Calculated properties

DFT-LDA predicts that indium monophosphide in P6$_{3}$/mmc, #194 has a bulk modulus of 87 GPa. Experiment gives InP (zincblende, F-43m) a bulk modulus of 71.1 GPa (ultrasonic).
PET-MAD-S 1.6 (machine-learned potential) predicts that ordered Ta$_{0.5}$Nb$_{0.5}$N in P$\bar{6}$m2, #187 has a bulk modulus of 258 GPa.
PET-OMAD-S (machine-learned potential) gives ZrPtSi2 in Pmn21 a bulk modulus of 162 GPa.
DFT (PBE) gives LiMg$_{2}$Ga intermetallic in Fm$\bar{3}$m, #225 a bulk modulus of 40 GPa.
PET-MAD-S 1.6 (machine-learned potential) predicts that Al$_{3}$NPSb in P3m1, #156 has a bulk modulus of 80 GPa.
PET-OMat-S (machine-learned potential) gives yttrium scandium indium nitride (YSc$_{2}$InN$_{4}$) in P2/m, #10 a bulk modulus of 173 GPa.
DFT (PBEsol) gives ordered BiIn$_{0.5}$Ga$_{0.5}$O$_{3}$ in P$\bar{6}$m2, #187 a bulk modulus of 148 GPa.
GFN1-xTB (tight binding) predicts that PbSi$_{2}$N$_{4}$ in P2$_{1}$/m, #11 has a bulk modulus of 104 GPa.
MACE-MPA-0 (machine-learned potential) predicts that cubic monostrontium ruthenate in Pm$\bar{3}$m, #221 has a bulk modulus of 171 GPa. Measurements on SrRuO3 (Pnma) find a bulk modulus of 171.5 GPa (polycrystal, speeds of sound).
PET-OMat-S (machine-learned potential) predicts that Y2Re4GaGeC2 in Amm2 has a bulk modulus of 185 GPa.
DFT (PBEsol) predicts that tungsten triselenide in P6/mmm, #191 has a bulk modulus of 62 GPa.
PET-OMat-S (machine-learned potential) predicts that CoAu$_{2}$Ag intermetallic in C2/m, #12 has a bulk modulus of 119 GPa.
PET-OMat-S (machine-learned potential) predicts that indium aluminum phosphide (In$_{2}$AlP$_{3}$) in I$\bar{4}$m2, #119 has a bulk modulus of 66 GPa.
PET-MAD-S 1.6 (machine-learned potential) predicts that ordered Ge$_{0.8}$Sn$_{0.2}$ in I$\bar{4}$m2, #119 has a bulk modulus of 55 GPa.
MACE-MPA-0+D3(BJ) (machine-learned potential) gives ordered AlP$_{0.375}$As$_{0.625}$ in P2, #3 a bulk modulus of 94 GPa.
DFT-LDA predicts that aluminium antimonide (lattice fixed to that of GaSb) has a bulk modulus of 62 GPa. Experimentally, unstrained AlSb (zincblende, F-43m) has a bulk modulus of 58 GPa.
DFT (PBEsol) gives copper a bulk modulus of 162 GPa. Experimentally, it has a bulk modulus of 137 GPa (300 K).
PET-OMat-S (machine-learned potential) predicts that tantalum tungsten vanadium carbide (Ta$_{2}$W$_{3}$VC$_{6}$) in Cm, #8 has a bulk modulus of 329 GPa.
DFT (PBEsol) predicts that BSbO$_{4}$ in I4$_{1}$/amd, #141 has a bulk modulus of 229 GPa.
DFT (PBEsol) predicts that nickel has a bulk modulus of 232 GPa. In experiments on it, the bulk modulus is 176 GPa (fcc, polycrystal).
DFT (PBE) gives cubic barium metastannate (Pmmm initial structure) a bulk modulus of 119 GPa. As measured, BaSnO3 (Pm-3m) has a bulk modulus of 176 GPa (cubic perovskite, powder, 300 K, high-pressure synchrotron x-ray diffraction).
DFT (PBEsol) predicts that Hg$_{2}$MgSTe$_{2}$ in Imm2, #44 has a bulk modulus of 44 GPa.
DFT (PBE) predicts that ordered Hf$_{0.5}$Ti$_{0.5}$N in Pmmn, #59 has a bulk modulus of 258 GPa.
DFT (PBEsol) gives Ba3In2O5F2 in I4/mmm a bulk modulus of 96 GPa.